Sr2ZrNbO6 in P4/m, No. 83 was studied in vdW-DF-C09, where its computed band gap equals 0.00 eV.
W2Mo2Se5Te3 in P3m1, No. 156 was studied in r²SCAN+rVV10, where its computed smallest direct gap equals 0.611 eV.
Within PBEsol, TlBiBr4 in Cmmm, No. 65 is found to have a hole mass (harmonic mean over directions) of 0.504 m_e.
In experiments on Cd0.5Zn0.5S0.5Se0.5 (wurtzite, P63mc), the band gap is 2.45 eV (film, 300 K, optical transmission). CdZnSeS in I212121, No. 24 was studied in HSE06, where its computed smallest direct gap equals 2.091 eV.
NiAg3 in P4/mmm, No. 123 (-1% uniaxial strain along [110]) was studied in PBEsol, where its mean Fermi velocity equals 5.392 10⁵ m/s, its energy relative to the unstrained cell equals 0.321 meV/atom and its uniaxial stress, positive in tension equals -0.700 GPa.
ScBN2 in P-6m2, No. 187 (on the lattice of AlBN2) was studied in rev-vdW-DF2, where its mean distance to the nearest neighbour equals 1.663 Å and its mean distance from the Sc site to its 3 nearest neighbours equals 1.663 Å.
Within r²SCAN+D3(BJ), LiAsSe2 in Cc (remark: doubtful: it includes the strain energy of another functional's geometry) is found to have an energy of formation of -0.65 eV/atom.
Within PBE, In2AlN3 in Cmc21, No. 36 is found to have a volume of 14.0 Å³/atom.